DFT results

formula  space group  functional  average plasma frequency [eV]  observed
LiScCu2Al4  I4/mmm  r2SCAN, from the Fermi surface  5.19  -
La4RuCuI2  R-3m  r2SCAN, from the Fermi surface  1.95  -
CaNi2As2  I4/mmm  r2SCAN, from the Fermi surface  4.85  plasma energy = 4.34 eV (single crystal, in the basal plane, 300 K, ab-plane reflectance)
Li2RhPt  P-6m2  r2SCAN+rVV10, from the Fermi surface  6.93  -
ScNiSi3  Cmmm  r2SCAN, from the Fermi surface  4.16  -
Li2IrPt  P-6m2  r2SCAN, from the Fermi surface  6.93  -
Y3Sc3ReTe2  P-62m  r2SCAN, from the Fermi surface  1.76  -
Li2PdPt  P-6m2  r2SCAN+rVV10, from the Fermi surface  6.70  -
NiPS  P213  r2SCAN, from the Fermi surface  2.90  -
LiIrZn2  Fm-3m  r2SCAN, from the Fermi surface  7.05  -
Y3Ir2Ge3  Cmcm  r2SCAN, from the Fermi surface  3.00  -
Nb9Pd  Cmmm  r2SCAN+rVV10, from the Fermi surface  6.32  -